Computed values

- Al2GaInN4 (P-42m): r²SCAN average volume per atom 12 Å3/atom
- AlInPSb (P3m1), (10-10) plane strained biaxially by -2.4%: r2SCAN+SOC electronic density of states near the Fermi level (within about 0.2 eV) 0.039 states/eV per atom
- NiIrSr2O6 (I4/m), at a pressure of 8 GPa: GGA-PBE density of states at the Fermi energy 0.159 states/eV per atom, maximum spin magnetic moment on a single atom 1.659 μB
- 2H-tungsten telluride (P6_3/mmc): GW (G0W0@LDA) calculated E_g 1.1 eV; vs measured: WTe2 (6-layer polytype, Pmn21): band gap 0.03 eV (film, doped, 2 layers, 10 K, ARPES)
- ZnPbSSe (P3m1): GGA-PBEsol reciprocal of the direction-averaged inverse hole effective mass 0.625 mₑ
- ZrVCN (P4/mmm), on the lattice of ZrNbCN: r²SCAN (remark: doubtful) compression modulus 174 GPa
- MoWO5 (C2/m), ordered C2/m structure with 86% unlike-atom pairs: r²SCAN magnetization M 0.2 Bohr magnetons per atom
- TlKI2 (P-3m1): GGA-PBEsol average volume per atom 42 Å3/atom
- SrSO3 (strontium sulphite) (P2_1/m): LDA (remark: doubtful: it includes the strain energy of another functional's geometry) formation energy -2.6 eV atom⁻¹; vs measured: SrSO3 (phase not stated): formation enthalpy -1177 kJ/mol (298 K)
- VSnS4 (P3m1), on the lattice of VSnSe4: LDA electronic density of states near the Fermi level (within about 0.2 eV) 0.573 states/eV per atom, spin polarization near the Fermi level 91.00 %, maximum spin magnetic moment on a single atom 1.122 μB
- ZrN (zirconium mononitride) (P6_3/mmc), (0001) plane strained biaxially by -1.5%: GGA-PBE minimum optical phonon frequency ω_min at the Γ point (imaginary modes negative) 176.8 cm⁻¹
- LiBeAs (P4/nmm): LDA average electron effective mass 0.31 mₑ